Calculated properties

ScNiMg (space group P-62m) / PBEsol (remark: without LO-TO splitting) / top optical phonon 331 cm⁻¹
Ca2BiTaO6 (space group R-3) / PBEsol (remark: without LO-TO splitting) / top optical phonon 743 cm⁻¹
Ag2CdSiSe3Te (space group Cm), biaxial ε_∥ = -1.5%, (100) plane / PBEsol (remark: without LO-TO splitting) / top optical phonon 402 cm⁻¹
Li2Mg2TlGaO6 (space group C2), biaxial ε_∥ = +0.75%, (001) plane / PBEsol (remark: without LO-TO splitting) / top optical phonon 566 cm⁻¹
AgF (space group P6_3/mmc) / PBEsol+D3(BJ) (remark: doubtful: it relaxed to a cell whose proportions differ from the given one's by over 8%; without LO-TO splitting) / top optical phonon 349 cm⁻¹
BaO4 (space group P2/m), keeping the CaO4 lattice / rVV10 (remark: without LO-TO splitting) / top optical phonon 1325 cm⁻¹
CoB (space group P6_3/mmc), keeping the PtB lattice / PET-OMat-S (machine-learned potential) (remark: without LO-TO splitting) / top optical phonon 835 cm⁻¹
Ti4ZnInN2 (space group P-6m2), -3% uniaxial strain parallel to [1-100] / PBEsol (remark: without LO-TO splitting) / top optical phonon 647 cm⁻¹
Ba3Ti2S7 (space group I4/mmm), at 1 GPa / PBEsol (remark: without LO-TO splitting) / top optical phonon 340 cm⁻¹
L12 PtCo3 / WC (remark: without LO-TO splitting) / top optical phonon 247 cm⁻¹
LuHfZr2N (space group P4/mmm) / PBEsol (remark: without LO-TO splitting) / top optical phonon 490 cm⁻¹
PdCu7 (space group Fm-3m) / HSE06 (remark: without LO-TO splitting) / top optical phonon 251 cm⁻¹
GaAs (space group P4_2/mnm), biaxial ε_∥ = +3.6%, (001) plane / PBEsol (remark: without LO-TO splitting) / top optical phonon 265 cm⁻¹ [measured: unstrained GaAs (F-43m): highest zone-centre phonon = 269 cm⁻¹ (far-infrared ellipsometry)]
YGa4ScN6 (space group P3m1), keeping the YGa4AlN6 lattice / PBEsol (remark: without LO-TO splitting) / top optical phonon 774 cm⁻¹
AlSb (space group P63/mmc), +1% biaxial strain in the (0001) plane / r2SCAN (remark: without LO-TO splitting) / top optical phonon 306 cm⁻¹ [measured: unstrained AlSb (F-43m): highest zone-centre phonon = 319 cm⁻¹ (infrared reststrahlen reflectivity)]
Cs2GeCl5Br (space group I4mm), -0.8% uniaxial strain parallel to [110] / PBEsol (remark: without LO-TO splitting) / top optical phonon 295 cm⁻¹
MoNiAl2 (space group Fm-3m), biaxial ε_∥ = +1%, (001) plane / PBEsol (remark: without LO-TO splitting) / top optical phonon 326 cm⁻¹
La2AsSe (space group Pmmn) / PET-OMAD-S (machine-learned potential) (remark: without LO-TO splitting) / top optical phonon 154 cm⁻¹
PbCl4 (space group C2/c), under 4.5 GPa / r2SCAN+D3(BJ) (remark: without LO-TO splitting) / top optical phonon 356 cm⁻¹
Sc3C2 (space group P-3m1) / rev-vdW-DF2 (remark: without LO-TO splitting) / top optical phonon 589 cm⁻¹
Y2ZrN3 (space group P-3m1), under 8 GPa / PET-OMAD-S (machine-learned potential) (remark: without LO-TO splitting) / top optical phonon 544 cm⁻¹
ZrPtCu2 (space group P4/mmm) / PBEsol (remark: without LO-TO splitting) / top optical phonon 210 cm⁻¹
InGaB2P4 (space group Amm2) / r2SCAN (remark: without LO-TO splitting) / top optical phonon 667 cm⁻¹
Zr6PtIn (space group Pm-3) / PET-MAD-S 1.6 (machine-learned potential) (remark: without LO-TO splitting) / top optical phonon 206 cm⁻¹